[r2SCAN] Mn2SmGe2 (I4/mmm, tetragonal) (remark: 4f moments left out): largest atomic moment = 3.59 μB, magnetisation = 0.00 T, size of the spin polarisation at Fermi level = 0.00 %, lead of parallel spins over the best other order = -67 meV per magnetic atom [measured: saturation moment per atom = 0.68 μB (powder, 1.5 K, magnetisation to 7 T)]
[r²SCAN+rVV10] GaNiSbS4 (P-42m, tetragonal): largest atomic moment = 0.76 μB, magnetisation = 0.00 T, size of the spin polarisation at Fermi level = 0.00 %, lead of parallel spins over the best other order = -28 meV per magnetic atom
[r²SCAN+rVV10] 2H-VS2 (P63/mmc): largest atomic moment = 0.91 μB, magnetisation = 0.00 T, lead of parallel spins over the best other order = -2 meV per magnetic atom
[r2SCAN] Cu2RhTiO6 (Pnn2) (remark: the magnetic order is undecided): largest atomic moment = 0.09 μB, magnetisation = 0.00 T, lead of parallel spins over the best other order = 0.0 meV per magnetic atom